Relaxed structures from a DFT study of interstitial H in As2Se3 (P21/c)

They can include metastable forms and reference structures, such as a clean host or a free molecule. Learned potentials proposed many of the starting structures, and made any amorphous part.

A periodic cell (As24HSe36, atomic moments summing to 0.5 μB), relaxed in r2SCAN+rVV10 with forces of up to 0.26 eV/Å left:
61
Lattice="0 9.9959 0 0.1042 0 12.0943 12.9675 0 0.0064" pbc="T T T"
As 3.771 6.681 0.11
As 8.091 6.765 0.134
As 12.486 6.745 0.163
Se 0.229 8.798 1.185
Se 4.378 8.765 1.157
Se 8.732 8.828 1.169
Se 1.971 2.009 1.457
Se 6.246 1.999 1.474
Se 10.579 2.009 1.477
Se 2.295 5.828 1.903
Se 6.586 5.911 1.86
Se 10.912 5.952 1.855
As 1.874 8.036 2.783
As 5.971 8.03 2.838
As 10.296 8.067 2.843
As 0.555 3.025 3.16
As 4.815 3.025 3.175
As 9.191 3.033 3.204
Se 4.216 0.887 4.21
Se 8.575 0.922 4.2
Se 12.998 0.881 4.266
Se 4.569 7.013 4.572
Se 8.921 7.058 4.592
Se 0.291 7.222 4.611
H 0.884 5.826 4.748
Se 6.373 3.813 4.845
Se 2.131 3.862 4.752
Se 10.772 3.8 4.868
As 2.722 1.726 5.925
As 7.048 1.774 5.904
As 11.452 1.754 5.923
As 5.934 8.289 6.169
As 10.308 8.283 6.202
As 1.952 8.382 6.341
Se 6.61 6.227 7.209
Se 11.049 6.245 7.228
Se 2.358 6.117 7.257
Se 4.163 2.975 7.488
Se 8.457 2.999 7.493
Se 12.829 3.012 7.521
Se 4.311 9.073 7.825
Se 0.31 9.133 7.948
Se 8.8 9.096 7.916
As 3.896 6.842 8.927
As 8.187 6.966 8.885
As 12.648 6.973 8.898
As 2.754 2.009 9.214
As 7.071 1.976 9.222
As 11.416 1.998 9.24
Se 2.18 4.126 10.239
Se 6.488 4.081 10.241
Se 10.822 4.102 10.257
Se 2.477 7.897 10.621
Se 6.792 7.979 10.61
Se 11.221 7.967 10.63
Se 4.309 1.193 10.887
Se 8.653 1.199 10.888
Se 12.965 1.208 10.921
As 0.674 3.248 11.968
As 4.966 3.227 11.955
As 9.296 3.239 11.961
